DFT results

## Nb<sub>5</sub>Mn in Cmmm, no. 65
PBEsol results
E<sub>form</sub>: -0.01 eV per atom

## MnP-type ZrTe in Pnma, no. 62
r2SCAN results
V/N: 24.8 Å³/atom
lab value: volume = 24.20 Å³/atom (293 K, diffraction)

## Cs2NiRhS4 in P2/m, 3 + 3 superlattice
PBEsol results
density of states within about 0.4 eV of the Fermi energy: 0.387 states/eV per atom
spin polarization near the Fermi level: 41.46 %
largest single-site spin moment (m<sub>max</sub>): 0.641 Bohr magnetons

## Ca2LaScCu2Se6 in Pm, 1 + 1 superlattice
PET-OMat-S (machine-learned potential) results
Hill shear modulus: 20.86 GPa
E<sub>VRH</sub>: 54.71 GPa
Γ-point frequency of the computational cell's topmost phonon branch: 232.8 cm⁻¹
ν<sub>VRH</sub>: 0.311
isotropic aggregate V<sub>P</sub>: 3.934 km/s
v<sub>t</sub> (polycrystal): 2.060 km/s

## Mo<sub>2</sub>AsP in Pmm2, no. 25, 3 + 3 superlattice
r2SCAN results
E<sub>form</sub>: -0.48 eV per atom

## AgIn<sub>3</sub>SbAsSe<sub>2</sub> in Pmm2, no. 25, 3 + 3 superlattice
HSE06 results
computed energy band gap: 0.18 eV

## Gd<sub>2</sub>B<sub>3</sub>C<sub>2</sub> in Cmmm, no. 65
PBEsol results
magnetization M: 2.02 μ_B/atom

## TaTiCo<sub>2</sub> in P4/mmm, no. 123, 1 + 1 superlattice
PBEsol results
V/N: 13.3 Å³/atom